Simulation summary

formula & space group & case & method & remark & result & measured \\
\hline
GaAl6PAs6 & R3m & neutral As-on-Al antisite (site 3 of 6), 42-atom cell & DD-PBE0 & doubtful & calculated widest band gap in the vicinity of the Fermi level 0.817 eV & - \\
CaAlF$_6$ & Fm$\bar{3}$m & - & r²SCAN-L & - & near-Fermi-level density of states (DOS, window half-width ≈ 0.2 eV) 1.439 states/eV per atom & - \\
YPd$_3$Au$_4$ & Immm & (010) surface, 10.3 Å thick & hybrid DFT (HSE06) & doubtful: it includes the strain energy of another functional's geometry & specific surface energy 1.22 J m⁻² & - \\
SrMgZnGe$_2$ & F222 & - & DFT-PBEsol & - & near-Fermi-level density of states (DOS, window half-width ≈ 0.4 eV) 0.335 states/eV per atom & - \\
BeAg2SiTeSe3 & P1 & - & DFT-PBEsol & - & bulk modulus K 61 GPa & - \\
LaHCl$_2$ & R3m & - & optB88-vdW & doubtful: it includes the strain energy of another functional's geometry & formation enthalpy -2.10 eV per atom & - \\
RuFeP$_2$ & Pmc2$_1$ & neutral P-on-Ru antisite, 32-atom simulation cell & DFT-PBEsol & - & near-Fermi-level density of states (DOS, window half-width ≈ 0.4 eV) 0.495 states/eV per atom; spin polarization near E$_F$ -6.99 %; total spin moment m$_s$ of the cell 1.105 μ_B; largest local spin magnetic moment μ$_{spin}$ 0.401 μ_B & - \\
MoVS3Se & - & I substituting for S (site 2 of 3) in a sheet, 5.56% I & DFT-PBEsol & doubtful & vacuum work function 5.85 eV & - \\
CaNi4O8 & R-3m & - & optPBE-vdW & doubtful: the moment doesn't fit the electron count, so bands are partly filled on this k-mesh & largest local spin magnetic moment μ$_{spin}$ 1.336 μ_B & - \\
RbNaHg2Br6 & R-3 & (11-20) surface, 10.7 Å film & r²SCAN+D3(BJ) & - & specific surface energy 0.16 J m⁻² & - \\
Sn$_3$Sb$_4$ & C2/m & Ga incorporated on the Sn sublattice (site 1 of 3), substitution level 1/18 & hybrid DFT (HSE06) & - & near-Fermi-level density of states (DOS, window half-width ≈ 0.4 eV) 0.266 states/eV per atom & - \\
Cu$_2$C$_3$S$_3$ & P$\bar{1}$ & Ga incorporated on the C sublattice (site 1 of 3), substitution level 1/12 & hybrid DFT (HSE06) & doubtful: it includes the strain energy of another functional's geometry & ΔE$_{sub}$ 1.57 eV & - \\
W2MoSi5C8 & R3m & - & hybrid DFT (HSE06) & doubtful: it includes the strain energy of another functional's geometry & formation enthalpy 0.19 eV per atom & - \\
Co$_2$Sn$_3$ & P6$_3$/mmc & (0001) surface, 18.9 Å thick & hybrid DFT (HSE06) & - & vacuum work function 4.29 eV & - \\
weissbergite (TlSbS2) & P-1 & - & hybrid DFT (HSE06) & - & mean atomic volume 28.7 Å^3/atom & volume 26.66 Å³/atom (diffraction) \\
MnFeAl$_4$ & P4/mmm & (101) surface, 5.6 Å thick & DFT-PBEsol & doubtful & near-Fermi-level density of states (DOS, window half-width ≈ 0.2 eV) 0.759 states/eV per atom; spin polarization near E$_F$ 10.05 %; largest local spin magnetic moment μ$_{spin}$ 2.836 μ_B & - \\
RuIr$_2$Co$_2$ & R$\bar{3}$m & - & DFT-PBEsol & - & mean atomic volume 12.6 Å^3/atom & - \\
Pt4SSe7 & P3m1 & I substituting for Se (site 1 of 7), 1 in 21 & r²SCAN+D3(BJ) & - & lattice constant a 3.717 angstrom; average bond length at the dopant site (3 nearest neighbors) 2.742 angstrom; volume change per atom 1.485 % & - \\
Sc2PBi & P63/mmc & Sn substituting for Bi, 1 in 8 & DFT-PBEsol & - & near-Fermi-level density of states (DOS, window half-width ≈ 0.4 eV) 0.607 states/eV per atom & - \\
TaMo$_5$ & P$\bar{3}$m1 & (10$\bar{1}$0) surface, 3.9 Å thick & HSEsol+SOC & - & near-Fermi-level density of states (DOS, window half-width ≈ 0.2 eV) 0.765 states/eV per atom & - \\
ordered ScP$_{0.5}$As$_{0.5}$ & P6$_3$/mmc & (11$\bar{2}$0) surface, 5.6 Å thick & DFT-PBEsol & - & vacuum work function 4.24 eV & - \\
Sr$_2$Ir$_2$CuSi$_3$ & Amm2 & (010) surface, 4.2 Å thick & DFT (LDA) & - & vacuum work function 2.63 eV & - \\
trimanganese dinitride & I4/mmm & - & hybrid DFT (HSE06) & - & largest local spin magnetic moment μ$_{spin}$ 3.488 μ_B & ordered moment 3.4 μB (for Mn, 11 K, neutron powder diffraction) \\
VPd$_3$Au$_{12}$ & P4/mmm & neutral vanadium-on-Au antisite (site 2 of 5), 32-site supercell, all Δμ = 0 relative to the elemental phases & SevenNet-0 (machine-learned potential) & - & formation enthalpy 0.02 eV & - \\